crystal  space group  case  method  CBM effective mass [m0]  measured
CdZn2SSe2  I-4m2  -  optB88-vdW  0.10  -
Ga<sub>2</sub>AlBN<sub>4</sub>  P-42m  -  WC  0.29  -
Cs<sub>2</sub>AgSbCl<sub>6</sub> double perovskite  Fm-3m  (111) biaxial strain, ε = +3.6%  DFT-r2SCAN  0.37  -
GeSi<sub>3</sub>  P3m1  uniaxially strained by -1.5% along [0001], zero transverse strain  DFT-PBE  0.28  -
zinc-blende CdSe  F-43m  -  DFT-PBEsol  0.05  CdSe (F-43m): electron mass 0.119 m_e (film, doped, 10.5 nm, 4.2 K, cyclotron resonance)
BeZnS<sub>2</sub>  P-4m2  uniaxial strain ε = +0.5% along [100]  DFT-PBEsol  0.40  -
zinc-blende InP  F-43m  -  DFT-PBEsol  0.05  electron mass 0.08 m_e (300 K)
Na<sub>2</sub>Te  Fm-3m  -  DFT-PBEsol  0.21  -
AlIn2P2As  I-4m2  -  DFT-PBEsol  0.08  -
Na<sub>2</sub>LiF<sub>3</sub>  Immm  -  PBE+D3(BJ)  0.62  -
Cs<sub>4</sub>ICl<sub>3</sub>  Im-3m  -  DFT-PBEsol  0.33  -
cubic SrF<sub>2</sub>  -  (110) biaxial strain, ε = -0.75%  DFT-r2SCAN  0.52  -